Simulation summary

* cubic cadmium(II) telluride, neutral Cd-site vacancy (V_Cd), 32-atom cell, Cd-rich: MACE-MPA-0 (machine-learned potential) formation enthalpy 1.29 eV
* Bi2SeTe2 (space group R-3m, No. 166), nanosheet, 3 layers: HSE06@PBE calculated band gap Eg 0.61 eV; vs observed: bulk Bi2SeTe2 (kawazulite, rhombohedral tetradymite-type, R-3m): band gap 0.3 eV (single crystal, 295 K, infrared reflectance with Kramers-Kronig analysis)
* AlGaIn2O6 (space group P-6m2, No. 187): PBEsol static εr 11.4
* Al3P2Sb (space group Cc, No. 9): MACE-MPA-0+D3(BJ) (machine-learned potential) volume per atom 22.6 A^3/atom